Computed values

SiTe3O (Cm) / rev-vdW-DF2 / cell volume per atom 26.1 A^3/atom
α-quartz SiO2 (P3121) / LDA (remark: without LO-TO splitting) / top zone-centre optical mode 1121 cm^-1; vs experimental value: highest zone-centre phonon 1157 cm⁻¹ (1.5 K, infrared reflectivity fit)
InSc3O6 (R3), -2% biaxial strain in the (0001) plane / PET-OMAD-S+D3(BJ) (machine-learned potential) / cell volume per atom 11.4 A^3/atom
HfTi3AlN3 (P-3m1) / PBE / calculated E_gap 0.00 eV
CrPdOSe (No. 6), +1.6% uniaxial strain along [001], other dimensions held / LDA / net magnetization 0.00 μB/atom
SnGeSi10 (No. 8), -1.2% biaxial strain in the (010) plane / PBE / calculated E_gap 0.32 eV
iron copper antimonide (Fe3Cu3Sb2) (No. 115) / r2SCAN / cell volume per atom 14.4 A^3/atom
α-Pt2Si, +3.6% biaxial strain in the (110) plane, other dimensions held / vdW-DF / calculated E_gap 0.00 eV
L12 Pt3Fe / LDA (remark: not the ground state; doubtful) / G_VRH 102.4 GPa / E_VRH 273.1 GPa / C11 370.7 GPa / C12 224.2 GPa / C44 128.2 GPa / Poisson's ratio (Voigt–Reuss–Hill average) 0.333
calcium platinum nickel boride (Ca3PtNi6B2) (No. 166) / PBE / largest single-site spin moment (m_max) 0.000 Bohr magnetons
barium strontium titanium oxide (BaSrTi2O6) (No. 99), +0.8% uniaxial strain along [110] / revPBE / calculated minimum direct band gap 2.188 eV; vs experimental value: BaSrTi2O6 (alloy, Pm-3m): smallest direct gap 3.96 eV (film, optical transmittance)
MoCrC2Se2 (No. 10) / SevenNet-0 (machine-learned potential) / G_VRH 22.85 GPa / E_VRH 63.89 GPa
Co-Al compound CoAl (No. 221), on the lattice of RuAl / LAK (remark: doubtful) / net magnetization 0.36 μB/atom
HgBr (I4/mmm), +3.38% shear strain between [110] and [001] / LDA / average electron effective mass 0.34 m_e
rock-salt HgTe (Fm-3m) / r²SCAN+rVV10 / N(E) within ~0.2 eV of E_F 0.567 states/eV per atom / mean Fermi velocity ⟨v_F⟩ 8.007 10⁵ m/s / energy difference ΔE with respect to the wurtzite phase 91.43 meV atom⁻¹
TiSnSi2O8 (No. 143), P3 order with 25% unlike pairs / PBE / cell volume per atom 19.5 A^3/atom
gallium aluminum selenide (Ga5Al3Se8) (No. 156) / PET-OMat-S+D3(BJ) (machine-learned potential) / cell volume per atom 24.5 A^3/atom
L12 TiAl3 (No. 221) / EAM (force field) / cell volume per atom 16.6 A^3/atom
SiSn (No. 221) / PET-MAD-S 1.6 (machine-learned potential) / total-energy difference E − E_R3m 474.2 meV atom⁻¹
copper indium scandium oxide (Cu2InScO4) (No. 162) / PBEsol / average electron effective mass 0.62 m_e
alpha-Ti (No. 194), +1% uniaxial strain along [1-100] / PET-OMAD-S (machine-learned potential) (remark: without LO-TO splitting) / top zone-centre optical mode 224 cm^-1
Ti4GaAl3 (Pmmm), +1.5% biaxial strain in the (010) plane, other dimensions held / LDA / D(E_F) 0.874 states/eV per atom
Fe-Ni compound Fe4Ni (No. 69) / PET-OMat-S (machine-learned potential) / compression modulus 151 GPa; vs experimental value: Fe0.8Ni0.2 (alloy, ε (hcp), P63/mmc): bulk modulus 171.8 GPa (high-pressure phase, extrapolated to zero pressure, diamond-anvil XRD)
Ba (Im-3m) / PBE / cell volume per atom 63.5 A^3/atom; vs experimental value: volume 62.50 Å³/atom (5 K, diffraction)
niobium vanadium nitride (Nb2VN3) (No. 12), +1% biaxial strain in the (001) plane / PBEsol / cell volume per atom 9.9 A^3/atom
TiMo (Cmmm), +1.12% shear strain between [100] and [010] / PBEsol / average nearest-neighbor distance ⟨d_NN⟩ 2.639 Å / minimum first-shell coordination distance d_min of Mo 2.639 Å / maximum distance from Mo to its first-shell neighbors 3.141 Å
gallium aluminum oxide (Ga3AlO6) (No. 8), -1.2% uniaxial strain along [010] / PBE / cell volume per atom 10.7 A^3/atom
Ti-Pt-Ni-Ga compound Ti6PtNi6Ga16 (No. 225) / PBE / E_f -0.44 eV atom⁻¹
berndtite (SnS2) (No. 164), +2% biaxial strain in the (0001) plane / PBE+D3(BJ) / (0001) out-of-plane strain -1.962 %
Nb4C3N (No. 221) / PBE / compression modulus 304 GPa
yttrium scandium aluminum nitride (YSc3AlN5) (No. 8), +1% biaxial strain in the (010) plane / PBEsol / a-axis lattice constant 10.05 Å / b-axis length 4.499 Å / c 7.102 Å / calculated density 4.636 g cm⁻³ / average nearest-neighbor distance ⟨d_NN⟩ 2.154 Å / minimum first-shell coordination distance d_min of N 2.067 Å
GaAlAsSb (No. 160), -1% biaxial strain in the (0001) plane / PBE / total energy per atom referenced to zero strain 2.302 meV atom⁻¹ / mean in-plane stress σ_∥ (positive = tensile) -1.323 GPa